Calculated properties

Calculations on InO(OH) [Pmn21] with r2SCAN+rVV10 yield a calculated band gap of 2.52 eV. Measurements on it find an optical gap of 3.7 eV (at an unstated temperature, by diffuse reflectance, on a powder).

With r2SCAN+U, we obtain for FeHF3(HF2) [Cc] a calculated band gap of 4.17 eV.

Calculations on Cs2Ti2O5 [C2/m] with HSE yield a calculated band gap of 5.17 eV.

Calculations on Ag2PdCl6 [P312] with HSE yield a calculated band gap of 0.78 eV.

Calculations on AgAuS [Cmcm] with DD-r2SCANH with spin-orbit coupling yield a calculated band gap of 1.03 eV.

Calculations on La2O2Se [Pnma] with GGA-PBE yield a calculated band gap of 2.31 eV.

With r2SCAN+rVV10, we obtain for NaNiAs [P4/nmm] a calculated band gap of 0.00 eV.

With HSE, we obtain for LiAuO2 [Pmna] a calculated band gap of 2.97 eV.